DFT results

formula, space group, system, method, remark, result, lab value
γ-TeO2, P212121, "H substituting for O (next to 1 Te), 1 in 16", DSH, -, computed maximum bandgap in the neighbourhood of the Fermi energy 1.922 eV; computed highest occupied to lowest unoccupied eigenvalue gap 1.898 eV; total magnetization of the cell 1 μ_B; maximum local spin moment 0.409 μ_B, "undoped TeO2 (P43212): band gap = 3.69 eV (powder, 295 K, diffuse reflectance)"
Hf2Sn2S5Se3, Pm, "neutral Se vacancy (site 3 of 3), 24-atom cell", r2SCAN0, "doubtful: the moment doesn't fit the electron count, so bands are partly filled on this k-mesh", computed maximum bandgap in the neighbourhood of the Fermi energy 0.547 eV; computed highest occupied to lowest unoccupied eigenvalue gap 0.000 eV; total magnetization of the cell 1 μ_B; maximum local spin moment 0.178 μ_B, -
Sc₃In₂AlN₆, "Amm2, No. 38", "point defect Pb_In (site 2 of 2), 12.5% Pb", HSE06, -, computed maximum bandgap in the neighbourhood of the Fermi energy 1.963 eV; computed highest occupied to lowest unoccupied eigenvalue gap 0.000 eV, -
Ca2CrN3, P-1, -, B3PW91, -, computed maximum bandgap in the neighbourhood of the Fermi energy 2.400 eV; computed highest occupied to lowest unoccupied eigenvalue gap 2.400 eV, -
Fr₂PdSe₂, "Immm, No. 71", "point defect Pdᵢ⁰, 40-atom cell", HSE06, -, computed maximum bandgap in the neighbourhood of the Fermi energy 1.569 eV; computed highest occupied to lowest unoccupied eigenvalue gap 1.569 eV, -
BaAu₂GeTe₄, "I222, No. 23", -, HSE06, doubtful, computed maximum bandgap in the neighbourhood of the Fermi energy 0.412 eV, -
chalcopyrite ZnSiN₂, -, -, DD-r2SCANH, -, computed maximum bandgap in the neighbourhood of the Fermi energy 5.330 eV; computed highest occupied to lowest unoccupied eigenvalue gap 5.330 eV, -
double perovskite Cs₂NaSbCl₆, "Fm-3m, No. 225", "point defect Va_Cl⁰, 40-atom cell", HSE06, -, computed maximum bandgap in the neighbourhood of the Fermi energy 1.775 eV; computed highest occupied to lowest unoccupied eigenvalue gap 1.775 eV; total magnetization of the cell 1 μ_B; maximum local spin moment 0.401 μ_B, -
NpAl₃, "Pm-3m, No. 221", "point defect La_Np, 1 in 8", HSE06, doubtful, computed maximum bandgap in the neighbourhood of the Fermi energy 0.740 eV; computed highest occupied to lowest unoccupied eigenvalue gap 0.740 eV, -
LiNbO3-type ZnSnO₃, "R3c, No. 161", "point defect Cu_Sn, 1 in 8", HSE06, doubtful, computed maximum bandgap in the neighbourhood of the Fermi energy 1.960 eV, undoped ZnSnO3 (R3c): band gap = 3.4 eV
Pt₃TeSe₅, -, "point defect Sb_Te in a sheet, 1 in 4", HSE06, -, computed maximum bandgap in the neighbourhood of the Fermi energy 1.313 eV; computed highest occupied to lowest unoccupied eigenvalue gap 0.000 eV, -
GaAl5As3Sb3, Pm, -, HSE06, -, computed maximum bandgap in the neighbourhood of the Fermi energy 1.434 eV; computed highest occupied to lowest unoccupied eigenvalue gap 1.434 eV, -
Pb₂SnSe₃, "P2/m, No. 10", -, HISS+SOC, -, computed maximum bandgap in the neighbourhood of the Fermi energy 0.237 eV; computed highest occupied to lowest unoccupied eigenvalue gap 0.237 eV, "Pb2SnSe3 (alloy, Fm-3m): band gap = 0.1 eV (film, doped, 2 K, infrared Landau-level magneto-spectroscopy)"
Bi2O2BrI, -, sheet, LDA, -, computed maximum bandgap in the neighbourhood of the Fermi energy 1.310 eV; computed highest occupied to lowest unoccupied eigenvalue gap 1.310 eV, -
Ag₂CdSnS₂Se₂, "C2, No. 5", "point defect Snᵢ⁰, 32-atom cell", HSE06, -, computed maximum bandgap in the neighbourhood of the Fermi energy 1.034 eV; computed highest occupied to lowest unoccupied eigenvalue gap 1.034 eV, -
Fr4AuCl3, Cmmm, "neutral Fr interstitial, 32-atom cell", HSE06, "doubtful: the moment doesn't fit the electron count, so bands are partly filled on this k-mesh", computed maximum bandgap in the neighbourhood of the Fermi energy 3.385 eV; computed highest occupied to lowest unoccupied eigenvalue gap 0.000 eV; total magnetization of the cell 0.500 μ_B; maximum local spin moment 0.032 μ_B, -
CsGeBiBr₆, "P312, No. 149", "point defect Se_Br, 1 in 18", HSE06, -, computed maximum bandgap in the neighbourhood of the Fermi energy 1.982 eV; computed highest occupied to lowest unoccupied eigenvalue gap 1.045 eV; total magnetization of the cell 1 μ_B; maximum local spin moment 0.252 μ_B, -
AgHgSI, "Pmma, No. 51", "point defect Te_I (6-fold site), 1 in 8", HSE06, -, computed maximum bandgap in the neighbourhood of the Fermi energy 1.242 eV; computed highest occupied to lowest unoccupied eigenvalue gap 0.506 eV; total magnetization of the cell 1 μ_B; maximum local spin moment 0.432 μ_B, -
scheelite-type BaWO₄, "I4₁/a, No. 88", "point defect Mg_W, 12.5% Mg", HSE06, doubtful, computed maximum bandgap in the neighbourhood of the Fermi energy 3.014 eV, -
Ni₂SiO₄ spinel, -, "point defect C_O, 3.12% C", DD-PBE0, -, computed maximum bandgap in the neighbourhood of the Fermi energy 2.296 eV; computed highest occupied to lowest unoccupied eigenvalue gap 2.296 eV; total magnetization of the cell 30 μ_B; maximum local spin moment 1.672 μ_B, -
Zn₄STe₃, "R3m, No. 160", "point defect Va_S⁰, 32-atom cell", r2SCAN, -, computed maximum bandgap in the neighbourhood of the Fermi energy 1.484 eV; computed highest occupied to lowest unoccupied eigenvalue gap 1.484 eV, -
Cd2GeAs4, Pnma, "Bi substituting for As (3-fold site), 1 in 16", HSE06, "doubtful: the k-points may have missed a band edge, or a crossing of bands", computed maximum bandgap in the neighbourhood of the Fermi energy 0.694 eV; computed highest occupied to lowest unoccupied eigenvalue gap 0.694 eV, -
CaMnGe2O7, C2, "Cl substituting for O (site 2 of 4), 1 in 21", HISS, -, computed maximum bandgap in the neighbourhood of the Fermi energy 3.395 eV; computed highest occupied to lowest unoccupied eigenvalue gap 3.395 eV; total magnetization of the cell 10 μ_B; maximum local spin moment 3.387 μ_B, -
Y₃Sc₂InN₆, "Cm, No. 8", -, HSE06, -, computed maximum bandgap in the neighbourhood of the Fermi energy 1.615 eV; computed highest occupied to lowest unoccupied eigenvalue gap 1.615 eV, -